Compound  Symmetry  System  Theory  Calculated band-gap energy [eV]  measured
Li2CaOTe  P4/mmm, tetragonal  -  HSE12s  2.9  -
Al2InBNP3  Cm, monoclinic  -  HSE06  0.7  -
Cd2SiGeN4  I-4  -  ωB97X  7.5  -
6H-SiC  P63mc  +0.8% biaxial strain in the (0001) plane  HSE06  2.9  unstrained SiC (6-layer polytype, P63mc): band gap = 3.02 eV (optical)
BeTe  F-43m  -  vdW-DF3-opt1  1.9  band gap = 2.8 eV
In2BiSbS6  Pmn2_1, orthorhombic  -  PBEsol  1.3  -
SrOsRuO6  P312, trigonal  -  PBEsol+SOC  0.0  -
LiHg2BSe4  I-4, tetragonal  under biaxial strain of +3% in the (001) plane  PBE0  2.0  -
KZrSbO5  C2/c, monoclinic  -  HSE06  3.7  -
HfSi2O6  Cm, monoclinic  -  PBEsol  2.8  -
Ruddlesden-Popper distrontium titanate  -  shear strain of +4.5% between the [100] and [001] directions  HSE06  3.5  unstrained Sr2TiO4 (I4/mmm): band gap = 3.52 eV (powder, 295 K, diffuse reflectance)
MgWPt2  P4/mmm, tetragonal  -  r2SCAN+D3(BJ)-ATM  0.0  -